Calculated properties

formula  space group  system  theory  remark  result  observed
tantalum tungsten carbide (TaWC₂)  P4/mmm  -  PET-OMat-S (machine-learned potential)  -  energy of formation -0.17 eV/atom  -
In2GaAl2Sb5  R3m  -  PBE  -  energy of formation -0.13 eV/atom  -
GaB₁₂C₂  R3̄m  -2.4% [0001] uniaxial strain  PBEsol  -  volume 7.6 Å³/atom  -
Si2GeO6  C222  at 10 GPa  PBEsol  -  lattice constant a 5.026 Å; lattice constant b 8.530 Å; lattice constant c 5.655 Å; density 3.079 g/cm³; mean distance to the nearest neighbour 1.607 Å; shortest distance from O to its first shell of neighbours 1.588 Å  -
Sn2C3Si3  Cm  +2.25% uniaxial strain along [001], other dimensions held  LDA  -  computed band gap 0.00 eV  -
SbVC₂  P6₃mc  -  PET-OMat-S (machine-learned potential)  -  bulk modulus 108 GPa  -
intermetallic WCu  Pmma  -  PBE  -  energy of formation 0.39 eV/atom  -
SrVSb2  I4/mmm  -0.5% biaxial strain in the (110) plane  PBEsol  -  volume 25.8 Å³/atom  -
titanium germanide (Ti₂Ge)  R3̄m  -  PBE  -  volume 18.3 Å³/atom  -
CdMg₃S₃Te  P3m1  (0001) plane strained biaxially by +2%  GLLB-SC  -  hole mass (harmonic mean over directions) 0.558 m_e  -
SnSi₇C₄Ge₄  P3m1  -  GFN1-xTB (tight binding)  -  volume 16.9 Å³/atom  -
Cu  Fm-3m  -  PET-OMat-S (machine-learned potential)  -  volume 11.8 Å³/atom  volume 11.83 Å³/atom (diffraction)
thallium bismuth sulfide (TlBiS₂)  R3̄m  -  PBEsol  without LO-TO splitting  top optical phonon 236 cm-1  -
HfVN2F2  Pm  +2.25% shear strain between [100] and [010]  RPBE  -  density of states within about 0.2 eV of the Fermi level 0.380 states/eV per atom; spin polarisation near the Fermi level 100 %; largest spin moment on one atom 1.046 μB  -
scandium yttrium aluminum nitride (ScY₂Al₂N₅)  C2/m  -  LDA  -  energy of formation -1.80 eV/atom  -
ordered Hf₀.₅Zr₀.₅N  P6̄m2  (0001) plane strained biaxially by +1.6%  LDA  -  volume 11.6 Å³/atom  -